First-principles data

| compound | symmetry | system | theory | remark | result | experiment |
|---|---|---|---|---|---|---|
| Ba3Sc2WO9 | P-3m1, no. 164 | neutral O vacancy (VO) (next to 1 W), 30-atom simulation cell, with respect to the elemental phases | WC | doubtful: it includes the strain energy of another functional's geometry | formation energy 6.41 eV | - |
| wurtz-kesterite Li2CoSnS4 | - | Sb atom occupying a Co lattice site (SbCo), 1 out of 4 | r²SCAN | - | substitutional energy 2.15 eV | - |
| Tc2PdPtO8 | P-1, no. 2 | - | SevenNet-0 (machine-learned potential) | - | modulus of rigidity (Hill average) 55.46 GPa; Hill-averaged Young's modulus 152.3 GPa; highest phonon frequency at q = 0 for the cell used in the calculation 712.2 cm^-1; energy of mixing ΔE_mix (reference states: TcPdO4 and TcPtO4, both in space group P21/c) -5.899 meV per atom; Poisson's ratio (Hill) 0.373; vL (polycrystal) 5.985 km/s | - |
| SnP2O6F2 | P-3 | - | LDA | - | mean atomic volume 12.3 Å^3/atom | - |
| Mg4TaNbO9 | P3c1 | - | HSE06 | - | formation energy -2.94 eV/atom | - |
| BaCa3Pd(10-10) | P63/mmc, no. 194 | 21.1 Å thick film | PET-MAD-S 1.6 (machine-learned potential) | - | surface energy per unit area 0.37 J m-2 | - |
| TaMoC2 | P-6, no. 174 | neutral Mo vacancy (VMo) (3-fold site), calculated in a cell of 36 atoms | HSE06 | - | D(E) averaged from about 0.4 eV below to about 0.4 eV above EF 0.214 states/eV per atom | - |
| InCdBr3(010) | Pnma, no. 62 | 8.1 Å thick film | WC | doubtful: it includes the strain energy of another functional's geometry | surface energy per unit area 0.21 J m-2 | - |
| MoIr5(100) | C2/m, no. 12 | 12.2 Å thick film | r2SCAN+SOC | doubtful: it includes the strain energy of another functional's geometry | surface energy per unit area 3.12 J m-2 | - |
| ZrOTe | P4/nmm | sheet, 2 layers | rVV10 | - | average electron effective mass 1.06 m_e | - |
| Zr2TiC3 | I4/mmm, no. 139 | W atom occupying a Ti lattice site (WTi), 1 out of 5 | SG4 | - | substitutional energy 1.03 eV | - |
| V2MoCr(110) | P4/mmm, no. 123 | 8.4 Å thick film | LDA | doubtful: it includes the strain energy of another functional's geometry | surface energy per unit area 3.13 J m-2 | - |
| BaCoRhGe2 | I-4m2 | - | optPBE-vdW | doubtful: it includes the strain energy of another functional's geometry | formation energy -0.56 eV/atom | - |
| Pb2CdSSe2 | Imm2, no. 44 | - | PBEsol | - | formation energy -0.51 eV/atom | - |
| Cs4RhO4 | C2/m, no. 12 | N atom occupying an O lattice site (NO), 1 out of 16 | r2SCAN+rVV10 | - | total spin magnetic moment of the cell 9 μ_B; largest on-site spin moment 1.466 μ_B | - |
| Ba2BiNbO6 | I4/m | neutral O vacancy (4-fold site), 40-atom cell | optB86b-vdW | - | calculated largest energy gap near the Fermi level 1.099 eV; calculated energy separation between the highest filled and lowest empty states 1.099 eV | Ba2BiNbO6 (double perovskite, R-3): band gap = 2.8 eV (film, 300 K, UV-vis-NIR absorption) |
| MnN2Cl2 | C2/m, no. 12 | - | r2SCAN+rVV10 | not the ground state | lattice parameter along the a axis 6.378 Å; b lattice parameter 3.663 Å; lattice constant c 9.235 Å | - |
| TaSn2 | P6422, no. 181 | - | r2SCAN-L | - | D(E) averaged from about 0.2 eV below to about 0.2 eV above EF 0.492 states/eV per atom | - |
| Hf4Mn | I4/m, no. 87 | - | r2SCAN-L | - | D(E) averaged from about 0.4 eV below to about 0.4 eV above EF 0.985 states/eV per atom | - |
| SrPdP(11-20) | P63/mmc, no. 194 | 6.1 Å thick film | r²SCAN | - | surface energy per unit area 1.13 J m-2 | - |
| CoPt8 | I4/mmm | - | r²SCAN | - | formation energy -0.08 eV/atom | - |
| platinum monoboride(11-20) | P-3m1, no. 164 | 4.6 Å thick film | r²SCAN | doubtful | work function Φ 5.24 eV | - |
| MgCdZn6S8 | P-42m, no. 111 | neutral S vacancy (VS) (next to 1 Mg and 3 Zn), calculated in a cell of 32 atoms | HSE06 | - | calculated largest energy gap near the Fermi level 2.724 eV; calculated energy separation between the highest filled and lowest empty states 2.724 eV | - |
| Ca2Rh4InSb3 | P-4m2, no. 115 | neutral Rh vacancy (VRh) (site 2 of 3), calculated in a cell of 30 atoms | BEEF-vdW | - | D(E) averaged from about 0.4 eV below to about 0.4 eV above EF 0.599 states/eV per atom | - |
| aluminum tantalate | P2/c, no. 13 | - | HSE06+BSE | - | binding energy E_bind of the lowest momentum-direct exciton 0.764 eV; lowest optically allowed excitonic transition energy 4.824 eV; BSE refractive index at 589 nm 2.205 | - |
| Hf2Ge | I4/mcm, no. 140 | Al atom occupying a Ge lattice site (AlGe), 1 out of 8 | AM05 | - | D(E) averaged from about 0.4 eV below to about 0.4 eV above EF 0.524 states/eV per atom | - |
| Ti3GaC | Cmmm, no. 65 | neutral Ti on the Ga site (TiGa), calculated in a cell of 30 atoms | r²SCAN | - | average outward relaxation of the first-neighbor shell around the defect 0.008 Å; maximum change in position of a host atom 0.161 Å | - |
| Ru2BiO6 | P-31m | (11-20) surface, 7.8 Å film | HSE06 | - | work function Φ 5.50 eV | - |
| LaInPo2 | Amm2, no. 38 | Pb atom occupying an In lattice site (PbIn), 1 out of 6 | OFR2 | - | calculated energy separation between the highest filled and lowest empty states 0.000 eV | - |
| Cs2YbBr4 | I4/mmm, no. 139 | - | PET-OMat-S (machine-learned potential) | - | formation energy -1.78 eV/atom | - |
| BaPd6Sb4 | P-6m2, no. 187 | Sn atom occupying a Sb lattice site (SnSb) (9-fold site), 1 out of 12 | HSE06 | - | substitutional energy -0.11 eV | - |
| chromium pentafluoride | Pbcm, no. 57 | - | LDA+U | - | largest on-site spin moment 1.033 μ_B | - |